Calculated properties

ScHf3N2 (P-3m1), interstitial O | r2SCAN | single-atom oxygen binding energy in the host 5.87 eV | effective volume of one added oxygen atom -3.0 Å³ | change in the cell's net magnetic moment due to a single oxygen interstitial 2.37 Bohr magnetons
CaMgAl(121) surface (#74) | r2SCAN | surface formation energy 0.8 J m⁻²
Ag3PS4 (#31) | HSE06 | atomic volume 22 Å3/atom [measured: volume 21.32 Å³/atom (diffraction)]
InSb2Se (P4/mmm) | PBEsol | ΔHf -0.2 eV per atom
Sc3Sb2Se (#164) | r2SCAN | modulus of elasticity in shear 46 GPa | E 114 GPa
Ag8Zn4In (#12), slab: large | r2SCAN | r²SCAN adsorption energy of H2O -0.28 eV | r²SCAN adsorption energy of NH3 -0.55 eV | E_ads(H2O) − E_ads(NH3) (r2SCAN) 0.27 eV
Hf5Si4 (#92), point defect Al_i | r2SCAN (remark: with one Si atom pushed out of its site) | insertion voltage V_ins (one Al atom added) -0.94 V | effective volume of one added aluminum atom 22.7 Å³
Y2ScN3 (#164), point defect Vac_N× | r2SCAN | net moment change per monovacancy (ΔM_vac) 0.00 Bohr magnetons
Heusler DyPd2Sn(110) surface | r2SCAN | E_vac − EF 3.5 eV
MgNb2Ru3 (#164), species: O2 | r2SCAN | energy release (−ΔE) on reactive uptake of O2 10.07 eV per molecule | first-step gravimetric O2 capacity 3.1 %
stannite Cu2CdSiTe4(102) surface, against: water | band alignment (HSE06, as a correction to r2SCAN+rVV10) | HER driving force of conduction-band electrons at pH 7 from HSE06 0.00 eV | HSE06 driving force for water oxidation at pH 7 0.05 eV | limiting driving force for water splitting at pH 7 (HSE06) 0.00 eV
Cs5P2I2 (#64) | r2SCAN+rVV10 | theoretical density 4.12 g/cm3 | energy above the convex hull of competing phases 26 meV/atom | cohesive energy per atom 2.61 eV per atom
HgXe7I8F56 (C2/m) | r2SCAN+rVV10 | atomic volume 16 Å3/atom
cubic quadruple perovskite PbMn7O12 | r2SCAN | maximum atomic magnetic moment μ_max 3.36 Bohr magnetons | magnetization 1.54 T | absolute value of the spin polarization at EF 100 % [measured: PbMn7O12 (R-3): ordered moment 3.64 μB (for Mn, the largest of three sites' main Fourier components, at 1.5 K, by neutron diffraction, on a powder)]
NdMn4Si2 (#136) | r2SCAN | atomic volume 17 Å3/atom
Pr2O2Te(103) surface (#139) | r2SCAN | surface formation energy 0.8 J m⁻²